zinc borate phosphate in P-6, hexagonal | r2SCAN | enthalpy of formation -2.12 eV per atom
K5OBr2Cl in Immm, orthorhombic | r²SCAN+rVV10 | calculated band gap 1.57 eV
strontium metaborate in Cccm, orthorhombic | r²SCAN shifted to the HSE06 gap | RI (long-wavelength limit) 1.64 | high-frequency dielectric constant ε∞ 2.69 | index of refraction n for 589 nm light 1.65 | static electronic birefringence 0.019 | birefringence value (Δn) at λ = 589 nm 0.018 | Abbe number 91; vs experimental value: SrB2O4 (Pbcn): refractive index 1.66 (powder, at 589 nm, greatest principal value, grain immersion)
SrSn4 in Cmcm, orthorhombic | r2SCAN (remark: metallic, and in good metals electrons carry most of the heat) | K/μ 2.66 | longitudinal elastic wave velocity (vl) 3.22 km/s | transverse speed of sound 1.61 km/s | mean acoustic wave velocity 1.81 km/s | TD 175 K | minimum lattice thermal conductivity κ_min 0.38 W/m·K; vs experimental value: Debye temperature 170 K (roughly, from the low-temperature heat capacity, on a single crystal)
NbPdSe5 in Cmcm, orthorhombic | r²SCAN+rVV10 | intraband plasma frequency 3.29 eV | rms band velocity at the Fermi level 6.80 ×10⁵ m/s | product of resistivity and mean free path 32.3 ×10⁻¹⁶ Ω m² | ωp,min 0.58 eV | largest intraband plasma frequency 4.52 eV | ρ0λ along the best axis 18.4 ×10⁻¹⁶ Ω m²
Zr4VGa3 in I4/mcm, tetragonal | r2SCAN | average atomic basin volume of zirconium from Bader analysis 16.9 Å3 | average atomic basin volume of vanadium from Bader analysis 14.8 Å3 | average atomic basin volume of gallium from Bader analysis 23.0 Å3
CrPoBr in P3m1, trigonal | r²SCAN+rVV10 | shortest Cr–Br distance 2.67 Å | shortest Cr–Po distance 2.77 Å
Mg2FeTa2O8 in C2/c, monoclinic | r²SCAN+U shifted to the HSE06 gap | energy at which direct absorption first reaches 1 per micrometre 3.55 eV | calculated absorption edge offset above Eg 0.37 eV | energy at which direct absorption first reaches 10 per micrometre 4.87 eV | absorption coefficient at 589 nm from direct transitions 0.00 per μm | ideal solar cell efficiency for a 0.5 μm thick absorber with direct absorption only 1.3 %
CsAgSiO3 in C2/m, monoclinic | r²SCAN shifted to the HSE06 gap | RI (long-wavelength limit) 1.67 | high-frequency dielectric constant ε∞ 2.80 | index of refraction n for 589 nm light 1.70 | static electronic birefringence 0.099 | birefringence value (Δn) at λ = 589 nm 0.121 | Abbe number 30
V6PtSb in Pm-3, cubic | r2SCAN | 3d-projected electron count per V site in the occupied bands 4.0 | occupied V 3d band centre relative to EF -1.68 eV | 5d-projected electron count per Pt site in the occupied bands 8.7 | occupied Pt 5d band centre relative to EF -4.52 eV | 5s-projected electron count per Sb site in the occupied bands 1.5 | occupied Sb 5s band centre relative to EF -11.20 eV
La2MgN in Imma, orthorhombic | r²SCAN+rVV10 | net magnetization 0.022 T | spin polarisation P(EF) 13 %
RbYBe2F8 in C2/m, monoclinic | r2SCAN | mh* (17° from a) 22 m₀ | b-axis hole effective mass 32 m₀
Ni2Fe3Ti(PO4)6 in R3 | HSE06 | calculated single-spin-channel band gap 3.65 eV
SrHgF4 in P4/mmm, tetragonal | r2SCAN | mean atomic volume 15.2 Å3/atom
VCrPt2 in P4/mmm | r2SCAN | m(V) -1.61 Bohr magnetons | m(Cr) 2.88 Bohr magnetons
ZnPtAsO6 in P-31c | r2SCAN | m(Pt) 0.22 Bohr magnetons | m(O) 0.11 Bohr magnetons